Volume: calculated and measured

K4Ru2H7P4O18 (P21/c). Calculations give 11.97 Å³/atom with r²SCAN+rVV10 and 12.4 Å³/atom with r2SCAN. Experiment gives 12.46 Å³/atom (diffraction).

cubic Cr3B7O13Cl. Calculations give 9.26 Å³/atom with r²SCAN+U. Measurements give 9.30 Å³/atom (diffraction).

C10H9NO2Se (P-1). Calculations give 9.65 Å³/atom with r²SCAN+rVV10. Measurements give 10.50 Å³/atom (298 K, diffraction).

Cs2MnP4O12 (P21/c). Calculations give 15.85 Å³/atom with r²SCAN+U. In the lab it is 15.71 Å³/atom (diffraction).

Rb3Mo15Se17 (P63/m). Calculations give 24.22 Å³/atom with r2SCAN. Experiment gives 23.38 Å³/atom (diffraction).

TiO2 (Pnma). Calculations give 9.75 Å³/atom with r2SCAN, 9.812 Å³/atom with PET-OMat-S+D3(BJ) (machine-learned potential) and 9.606 Å³/atom with PBEsol. Measurements give 11.43 Å³/atom (diffraction).

C16H12N2NiO8S4 (P-1). Calculations give 10.95 Å³/atom with r²SCAN+rVV10. Measurements give 11.45 Å³/atom (173 K, diffraction).

LiNi6Si6 (P6/mmm). Calculations give 11.72 Å³/atom with r2SCAN. Experiment gives 12.03 Å³/atom (diffraction).